Computed values

At the rVV10 level, 6R-PbI<sub>2</sub> (remark: without LO-TO splitting) shows a highest-frequency Γ mode without LO–TO splitting of 108 cm-1. Experiment gives PbI2 (P-3m1) a highest zone-centre phonon of 93.97 cm⁻¹ (film, Raman spectroscopy).
At the r2SCAN level, a free-standing 2D crystal of Cu<sub>2</sub>WS<sub>4</sub> (copper tungsten sulfide) (+1% in-plane biaxial strain) shows an electron affinity χ of 4.14 eV.
According to PBE, CuZn3O4 (C2/m) (-0.5% biaxial strain in the (001) plane) has a largest on-site spin moment of 0.619 Bohr magnetons.
At the PBEsol level, Cs<sub>2</sub>CuNbSe<sub>4</sub> (cesium copper niobium selenide) (Fddd, no. 70) (+1.5% axial strain in the [001] direction) shows a calculated smallest valence-to-conduction band gap at the same k-point of 2.024 eV.
At the PBEsol level, β-Nb<sub>2</sub>N (P-31m, no. 162) shows a formation energy from the elements of -1.10 eV per atom. Experimentally, it has a formation enthalpy of -255.6 kJ/mol (298.15 K, combustion bomb calorimetry).
According to PBE+D3(BJ), MoVS<sub>2</sub>Se<sub>2</sub> (P3m1, no. 156) ((0001) biaxial strain, ε = -2.4%) has a lattice strain perpendicular to the (0001) planes of 1.111 %.
According to r2SCAN, Mg<sub>2</sub>Cd<sub>3</sub>Te<sub>5</sub> (magnesium cadmium telluride) (R3m, no. 160) (+2% axial strain in the [0001] direction) has an electron effective mass of 0.13 m_e.
According to PBE, HfMoO<sub>5</sub> (hafnium molybdenum oxide) (Pmn2<sub>1</sub>, no. 31) (+2.4% strain along [010], no Poisson relaxation) has a nearest-neighbor distance averaged over all atoms of 1.898 angstrom, a shortest Mo nearest-neighbour distance of 1.717 angstrom and a d<sub>max</sub> from Mo to its first coordination shell of 1.778 angstrom.